When CaNiBeN in P4/nmm, no. 129 is calculated with GGA-PBE, the density is 3.87 g/cm³, the energy above competing phases is 216 meV/atom, the cohesive energy is 4.45 eV/atom and the states at Fermi level is 0.59 per eV per atom. When CaAu2Cl4 in I4/mcm, no. 140 is calculated with HSE, the electronic permittivity is 3.65, the lowest optical vibration at Γ is 28 cm⁻¹ and the highest vibration at Γ, with the longitudinal shift is 351 cm⁻¹. We ran GGA-PBEsol on K2SrCu in R-3m, no. 166 and found that its formation energy is 0.0 eV/atom. When Tl2AgCuI4 in I-42m, no. 121 is calculated with r²SCAN, the magnetic moment is 0.0 μB/atom. We ran r²SCAN on trisodium niobate (Na3NbO4) in P1, no. 1 and found that its volume is 13 Å³/atom. Experimentally, Na3NbO4 (C2/m) has a volume of 12.25 Å³/atom (300 K, diffraction). When B19 NbPt is calculated with r²SCAN, the density is 14.68 g/cm³, the energy above competing phases is 18 meV/atom, the cohesive energy is 6.75 eV/atom and the states at Fermi level is 0.54 per eV per atom. We ran r²SCAN on LaYAu2 in Amm2, no. 38 and found that its density is 10.03 g/cm³, its energy above competing phases is 20 meV/atom, its cohesive energy is 4.63 eV/atom and its states at Fermi level is 0.63 per eV per atom. When Ni2F5 in Cmmm, no. 65 is calculated with r²SCAN+U, the density is 3.94 g/cm³, the energy above competing phases is 70 meV/atom and the states at Fermi level is 0.13 per eV per atom.